First-principles data

[MACE-MPA-0 (machine-learned potential)] AgAuIn2Te8 (space group P-1, #2): volume = 30.9 A^3/atom
[DFT-PBEsol] Sc2Co2Si (space group Immm, #71): volume = 14.7 A^3/atom
[PET-OMat-S (machine-learned potential)] Ti3Au4Al (space group I4/mmm, #139): volume = 17.1 A^3/atom
[DFT (r2SCAN)] La2Os4Ga3CuC2 (space group I4mm, #107): volume = 15.9 A^3/atom
[PET-MAD-S 1.6 (machine-learned potential)] SrIn2I4 (space group C2/m, #12): volume = 43.9 A^3/atom
[PET-MAD-S 1.6 (machine-learned potential)] Os4Sb4TeS3 (space group P1, #1): volume = 19.8 A^3/atom
[DFT (r2SCAN)] BeHg4Te5 (space group Cm): volume = 33.0 A^3/atom
[SG4] TiAuAl (space group Cmcm, #63): volume = 15.9 A^3/atom
[DFT-PBEsol] LaYSbO4I (space group I4/mmm, #139): volume = 18.0 A^3/atom
[hybrid DFT (HSE06)] RbNaPb2Sb2 (space group Cm): volume = 36.9 A^3/atom
[MACE-MPA-0 (machine-learned potential)] MgNb2S4 (space group Pnnm, #58): volume = 18.0 A^3/atom
[DFT (r2SCAN)] MgSe2 (space group C2/m, #12) (remark: doubtful: it relaxed to a cell whose proportions differ from the given one's by over 8%): volume = 24.8 A^3/atom
[DFT-PBEsol] Ta2Fe3Co (space group P6_3/mmc, #194): volume = 12.4 A^3/atom
[PET-OMAD-S (machine-learned potential)] SrAuSbSe3 (space group P2_1/m, #11): volume = 24.9 A^3/atom
[DFT (r2SCAN)] CdO (space group P63/m): volume = 19.9 A^3/atom [measured: CdO (Fm-3m): volume 12.94 Å³/atom (diffraction)]
[DFT-PBEsol] HfCo2Ga5 (space group I4/mmm, #139): volume = 14.0 A^3/atom